{"formula": "Ti5Si3", "sg": "P63/mcm", "xc": "optB88-vdW", "incompressibility [GPa]": 139, "measured": "bulk modulus 140 GPa (single crystal, Hill average of elastic constants measured by resonance)"}
{"formula": "Ba2YCu4O8", "sg": "Cmmm", "xc": "LDA, Reuss's bound, as under hydrostatic pressure", "incompressibility [GPa]": 131, "measured": "bulk modulus 118 GPa (powder, neutron diffraction)"}
{"formula": "A15 trichromium silicide", "xc": "r²SCAN", "lattice parameter along the a axis [Å]": 4.509, "measured": "a = 4.56 Å (cubic)"}
{"formula": "Ni2TiIn", "sg": "Fm-3m", "xc": "vdW-DF2", "atomic volume [Å^3/atom]": 15}
{"formula": "gadolinium aluminate perovskite", "sg": "Pnma, No. 62", "xc": "B3LYP", "m_spin(Gd) [μB]": 6.87, "measured": "ordered moment 6.1 μB (for Gd, below 0.83 of the Néel temperature, neutron diffraction)"}
{"formula": "B2 iron monoaluminide", "xc": "r2SCAN+rVV10", "isotropic shear modulus [GPa]": 62.8, "aggregate Young's modulus [GPa]": 159, "ν_iso": 0.261, "C11 [GPa]": 116, "C12 [GPa]": 96.2, "C13 [GPa]": 88.1, "measured": "Young's modulus 260 GPa"}
{"formula": "HgS8Sb4", "sg": "C2/c, No. 15", "xc": "revPBE+D3", "atomic volume [Å^3/atom]": 22, "measured": "volume 24.06 Å³/atom (diffraction)"}
{"formula": "rock-salt CaSe", "sg": "Fm-3m", "xc": "vdW-DF3-opt2", "remark": "without LO-TO splitting", "maximum zone-center phonon frequency (no LO-TO splitting) [cm⁻¹]": 184, "measured": "highest zone-centre phonon 168 cm⁻¹ (single crystal, infrared reflection)"}
{"formula": "CoF2", "sg": "P42/mnm", "xc": "LAK", "theoretical E_g^dir [eV]": 1.97}
{"formula": "Ru2Si2U", "sg": "I4/mmm, No. 139", "xc": "PBE+D3", "atomic volume [Å^3/atom]": 16, "measured": "volume 16.40 Å³/atom (diffraction)"}
{"formula": "rock-salt SrSe", "sg": "Fm-3m", "xc": "MS2", "isotropic shear modulus [GPa]": 30.2, "aggregate Young's modulus [GPa]": 74.2, "ν_iso": 0.230, "C11 [GPa]": 107, "C12 [GPa]": 15.2, "C13 [GPa]": 15.2}
{"formula": "β-ruthenium tetraphosphide", "sg": "P-1, No. 2", "xc": "B3LYP", "atomic volume [Å^3/atom]": 16, "measured": "volume 15.44 Å³/atom (diffraction)"}
{"formula": "Co2O5Sr2", "sg": "Ima2, No. 46", "xc": "MS2", "magnetization M [μB per atom]": 0.2}
{"formula": "GaHfPd2", "sg": "Fm-3m, No. 225", "xc": "PBE", "atomic volume [Å^3/atom]": 17}
{"formula": "C40 chromium disilicide", "xc": "OFR2", "ΔH_f [eV/atom]": -0.3, "measured": "formation enthalpy -24 kcal/mol (C40)"}
{"formula": "3C-SiC", "sg": "F-43m", "xc": "B3LYP", "ΔH_f [eV/atom]": -0.2, "measured": "formation enthalpy -65.3 kJ/mol (β, cubic, 298 K)"}